Compound  Space group  Case  Functional  Remark  Result  experiment
ordered Mg$_{0.5}$Zn$_{0.5}$O  P3m1  -  HSE06  -  calculated direct band gap 3.345 eV  Mg0.5Zn0.5O (alloy, P63mc): band gap 4.5 eV (film)
Ru$_2$Si  Pnma  neutral ruthenium on the silicon site, simulation box of 24 atoms  PBEsol  -  average outward displacement of the defect's nearest neighbors 0.003 Å; displacement d$_{max}$ of the most displaced host atom 0.158 Å  -
InGa$_2$P$_3$(010) surface  Imm2  d$_{slab}$ = 11.8 Å  WC  doubtful: it includes the strain energy of another functional's geometry  surface energy per unit area 0.82 J m-2  -
wurtzite CdTe  P63mc  (11-20) surface, 4.7 Å film  HSE06@PBE  -  calculated energy band gap 2.87 eV  CdTe (P63mc): band gap 1.47 eV (film, UV-Vis absorption)
NaZnH$_3$  Pm-3m  -  PBE  -  electronic density of states near the Fermi level (within about 0.4 eV) 0.065 states/eV per atom; arithmetic mean of the Voigt and Reuss shear moduli 26.99 GPa; E$_{Hill}$ 68.68 GPa; elastic tensor component C$_{11}$ 75.67 GPa; elastic tensor component C$_{12}$ 37.61 GPa; elastic tensor component C$_{44}$ 34.10 GPa  -
ordered TiTe$_{1.5}$S$_{0.5}$  -  freestanding sheet  PBEsol  -  calculated energy band gap 0.00 eV  -
HgZn$_5$S$_5$Te  P3m1  lithium-on-zinc substitution (site 5 of 5), 1/15 substitution  PBE  -  a-axis length 3.934 Å; c lattice constant 20.08 Å; average distance from the dopant site to its 4 nearest neighbors 2.427 Å; relative variation of the volume per atom -0.519 %  -
Na$_3$VO$_4$  I-42m  molybdenum-on-vanadium substitution, 1-in-4 doping, with +2.4% equibiaxial strain parallel to (001)  r²SCAN  -  net spin magnetic moment per cell 1 μ_B; maximum local spin moment 0.366 μ_B  -
Ga$_5$AlP$_3$As$_3$  Pm  neutral phosphorus vacancy defect (site 1 of 3), simulation box of 24 atoms  PBE+D3(BJ)  doubtful: the moment doesn't fit the electron count, so bands are partly filled on this k-mesh  net spin magnetic moment per cell 0.760 μ_B; maximum local spin moment 0.219 μ_B  -
SbAs  R3m  (11-20) surface, 6.1 Å film  PBEsol  -  E$_{vac}$ − E$_{VBM}$ 4.72 eV  -
3R-MoS$_2$  R3m  freestanding sheet, layer count 1  non-SCC DFTB+LJ (tight binding)  -  calculated direct band gap 2.205 eV  -
As$_2$Se$_3$  C2/m  freestanding sheet, N = 2 layers  PBE+D3(BJ)  -  mean nearest-neighbour distance 2.533 Å; thickness between the outermost atoms 12.41 Å; mean interlayer spacing ⟨d⟩ 6.618 Å  -
Fe$_2$RhCo  P4/mmm  -  PBEsol  -  frequency of the lowest Γ-point optical mode (negative values denote imaginary frequencies) 164.9 cm⁻¹  -
ordered Al$_{0.75}$In$_{0.25}$P$_{0.25}$As$_{0.75}$  Pm  -  r²SCAN+rVV10  -  calculated largest eigenvalue gap in the neighborhood of the Fermi level 1.730 eV; calculated E$_{gap}$ (HOMO-LUMO) 1.730 eV  -
ordered Ga$_{0.2}$Al$_{0.8}$Sb(11-20) surface  R3m  d$_{slab}$ = 6.6 Å  PBE  -  E$_{vac}$ − E$_{VBM}$ 4.84 eV  -
GeSi2N4  Pm  neutral Ge vacancy (site 2 of 2), 42-atom cell  RPBE+D3  -  net spin magnetic moment per cell 4 μ_B; maximum local spin moment 0.670 μ_B  -
CoCuAl(110) surface  I4mm  d$_{slab}$ = 10.0 Å  WC  -  workfunction 4.68 eV  -
SrPbS$_2$O$_6$  Pm  -  SevenNet-l3i5 (machine-learned potential)  -  compression modulus 42 GPa  -
FeNiB$_2$  Pmc2$_1$  -  PBEsol  -  a-axis length 3.039 Å; unit cell dimension b 3.902 Å; c lattice constant 5.179 Å; mass density 7.363 g/cm^3; mean nearest-neighbour distance 1.950 Å; closest atom–atom distance 1.835 Å  -
V$_2$TaAsS$_6$  Cm  freestanding sheet, N = 2 layers  rev-vdW-DF2  doubtful  workfunction 3.72 eV  -
Li$_2$Ga(010) surface  Cmcm  d$_{slab}$ = 18.7 Å  PBEsol+D3(BJ)  -  calculated energy band gap 0.00 eV  -
ZrSi$_4$GeN$_8$  I-4  neutral nitrogen vacancy defect (next to 2 Si), simulation box of 28 atoms  PBEsol  -  net spin magnetic moment per cell 0.999 μ_B; maximum local spin moment 0.156 μ_B  -
Cd2STe  P3m1  -  PBEsol+D3(BJ)  -  calculated energy band gap 0.00 eV  -
Ti  Fm-3m  neutral B interstitial, 27-atom cell  BLYP  -  electronic density of states near the Fermi level (within about 0.4 eV) 1.573 states/eV per atom  -
antifluorite Rb$_2$S(111) surface  -  d$_{slab}$ = 18.1 Å  PBE+D3  doubtful: it includes the strain energy of another functional's geometry  surface energy per unit area 0.28 J m-2  -
WMoSe4  P-6m2  neutral Se vacancy (next to 3 W), 24-atom cell, from the pure elements  PBE+D3(BJ)  -  defect formation enthalpy ΔH$_f$ 3.19 eV  -
ZnCr$_2$O$_4$  Fd-3m  -  PBEsol  not the ground state  maximum local spin moment 2.830 μ_B  -
chalcopyrite AgGaS2  I-42d  (110) surface, 8.0 Å film  PBE  -  E$_{vac}$ − E$_{VBM}$ 5.95 eV  -
InAl3  Pmmm  -  PBE  -  a-axis length 2.999 Å; unit cell dimension b 3.898 Å; c lattice constant 6.707 Å; mass density 4.145 g/cm^3; mean nearest-neighbour distance 2.882 Å; closest atom–atom distance 2.842 Å  -
In$_5$GaSe$_6$  -  freestanding sheet  PBEsol  -  formation energy from the elements -0.46 eV atom⁻¹  -
PdNi$_5$  C2/m  -  MEAM (force field)  -  frequency of the lowest Γ-point optical mode (negative values denote imaginary frequencies) 131.4 cm⁻¹  -
CoNiSi$_4$  P4/mmm  -  PET-OMat-S (machine-learned potential)  -  V/N 12.9 A^3/atom  -